formula, functional, remark, enthalpy of formation [eV per atom], lab value
"spinel cobalt(II,III) sulfide", SCAN, doubtful: it includes the strain energy of another functional's geometry, -0.52, "formation enthalpy = -360 kJ/mol (298 K, thermochemical tables)"